r2SCAN+U predicts that Ag3NiF6 (P2_1/c) has a calculated least direct gap of 0.37 eV.
HSE06 predicts that Bi2HgO4 (P-1) has a calculated least direct gap of 3.43 eV.
HSE06 predicts that PbTb2I2 (P-3m1) (remark: 4f levels left out) has a calculated least direct gap of 0.80 eV.
r2SCAN predicts that Zn2BeWN4 (I-4) has a calculated least direct gap of 3.11 eV.
HSE06 gives La2O2(O2) (C2/m) a calculated least direct gap of 5.44 eV.
HSE06 gives Ga3AlN4 (Pmn2_1) a calculated least direct gap of 3.82 eV and a density of 5.45 g/cm³. Measurements on Ga3AlN4 (alloy, P63mc) find a band gap of 3.95 eV (film, 106 nm, 300 K, spectroscopic ellipsometry).
HSE06 gives AgGa5S8 (P-42m) a calculated least direct gap of 2.60 eV and a calculated band gap with spin-orbit coupling of 2.34 eV.
HSE06 predicts that Bi2MnO4 (P42/mbc) has a calculated least direct gap of 1.78 eV and a calculated band gap with spin-orbit coupling of 1.79 eV.